Simulation summary

When CH3Cl3Sn (Pnma) (+3.6% shear deformation between [001] and [010]) is calculated with r2SCANh, the calculated E_gap is 5.03 eV.

When Cs2KVBr6 (Fm-3m) (magnetic moments reversed on every other (111) plane) is calculated with r²SCAN, the magnetic moment per atom is 0.00 Bohr magnetons per atom.

We ran r²SCAN on IrHgO4 (P2/m) (remark: doubtful: it includes the strain energy of another functional's geometry) and found that its heat of formation is -0.36 eV per atom.

When Ga4Se3S (P63mc) (at 4.5 GPa) is calculated with HSE06+D3, the calculated minimum direct band gap is 2.080 eV.

We ran rVV10 on C7BrF4N (Pna2_1) (at p = 4 GPa) and found that its calculated E_gap is 2.72 eV.

We ran PET-OMat-S (machine-learned potential) on Y2Ga3 (Cmcm) and found that its volume is 22.5 Å³ per atom.

We ran MS1 on fcc gold (uniaxial strain ε = -2.4% along [110]) (remark: doubtful: the k-mesh, or the interpolation on it, may be too coarse) and found that its strain energy Es is 1.188 meV/atom and its uniaxial normal stress (compression negative) is -3.136 GPa.

We ran PBEsol on Ag8SF6 (R-3) and found that its volume is 15.5 Å³ per atom.

When BaSrCaFeO6 (F-43m) is calculated with OFR2, the magnetic moment per atom is 0.40 Bohr magnetons per atom.

When Cs2TlAlCl6 (Fm-3m) (+0.75% biaxial strain in the (111) plane) is calculated with r²SCAN, the volume is 31.3 Å³ per atom.

When La3Ag2NiGa2Sn (Ima2) is calculated with r2SCAN+rVV10, the electronic density of states near the Fermi level (within about 0.4 eV) is 0.611 states/eV per atom and the relative energy E_rel (reference: Amm2 ordering) is 2.997 meV/atom.

When ScIrCo2 (P4/mmm) is calculated with HSEsol, the calculated E_gap is 0.00 eV.

We ran PBEsol on Cu2InGaSe2Te2 (C2) and found that its VRH shear modulus G is 23.88 GPa, its VRH Young's modulus is 63.20 GPa, its Voigt-Reuss-Hill Poisson ratio ν_VRH is 0.323, its polycrystalline longitudinal sound velocity is 3.933 km s⁻¹, its vt (polycrystal) is 2.010 km s⁻¹ and its Debye temperature from elastic constants is 227.9 K.

When K2AuCuTe2 (C2/m) is calculated with LDA, the hole eff. mass (directional harmonic avg.) is 0.544 m₀.

We ran PBEsol on Y4SSe5 (C2/m) and found that its calculated E_gap is 0.00 eV.

When PdCu2Li2 (R-3m) is calculated with r2SCAN+D3(BJ), the volume is 11.9 Å³ per atom.

When HfSiO4 (I41/amd) (-1% biaxial strain in the (001) plane) is calculated with r²SCAN, the volume is 10.5 Å³ per atom. Measurements on unstrained HfSiO4 (I41/amd) find a volume of 10.73 Å³/atom (diffraction).

We ran r²SCAN on La3TiO4Cl5 (Pnma) ((100) in-plane biaxial strain of -3%, no out-of-plane cell relaxation) and found that its hole eff. mass (directional harmonic avg.) is 0.902 m₀, its strain energy Es is 22.15 meV/atom and its avg. in-plane stress (+ = tension) is -6.599 GPa.

We ran HSEsol on Cu3Se2 (R32) and found that its lowest q = 0 optical phonon frequency ν_opt (minus sign if imaginary) is 107.5 cm-1.

When Hf4C3S (Cmmm) is calculated with r²SCAN, the heat of formation is -1.24 eV per atom.

When Ta6Al7 (R-3m) (uniaxial strain ε = -2% along [11-20]) is calculated with optPBE-vdW, the electronic density of states near the Fermi level (within about 0.4 eV) is 0.602 states/eV per atom, the strain energy Es is 5.160 meV/atom and the uniaxial normal stress (compression negative) is -5.166 GPa.

When Heusler NbCo2Al (Fm-3m) (at p = 8 GPa) is calculated with PBEsol (remark: doubtful: the smearing may have much effect on the result), the magnetic moment per atom is 0.49 Bohr magnetons per atom. When NbCo2Al (L2_1, Fm-3m) at ambient pressure is measured, the saturation moment per atom is 0.338 μB.

When Ru2MoNiAl4 (P4mm) is calculated with AM05 (remark: doubtful: it includes the strain energy of another functional's geometry), the heat of formation is -0.49 eV per atom.

We ran PBEsol on Rb2BaSiSe4 (I-42m) (remark: doubtful) and found that its hole eff. mass (directional harmonic avg.) is 1.317 m₀.

We ran LDA on Sr4Se3 (R-3m) and found that its electronic density of states near the Fermi level (within about 0.2 eV) is 0.240 states/eV per atom.

When Ru3ZnSi2 (P4/mmm) (at 3 GPa) is calculated with r²SCAN, the volume is 12.6 Å³ per atom.

When Li2ZrBr6 (P-31m) is calculated with MACE-MPA-0+D3(BJ) (machine-learned potential), the volume is 26.5 Å³ per atom.

We ran rMS-RPBEl on TaMoO5 (Pmma) and found that its electronic density of states near the Fermi level (within about 0.4 eV) is 0.287 states/eV per atom.

We ran HSE06+D3(BJ) on octafluoronaphthalene (C10F8) (at p = 1.5 GPa) and found that its calculated minimum direct band gap is 4.022 eV.

We ran MACE-MPA-0 (machine-learned potential) on Ta2CrFe (Pm-3m) and found that its vt (polycrystal) is 2.834 km s⁻¹ and its Debye temperature from elastic constants is 386.6 K.

When Nb6CoRh (Pm-3) is calculated with PBEsol+SOC, the electronic density of states near the Fermi level (within about 0.2 eV) is 0.851 states/eV per atom.

We ran LDA on Li4CuBr5 (R3m) and found that its volume is 22.7 Å³ per atom.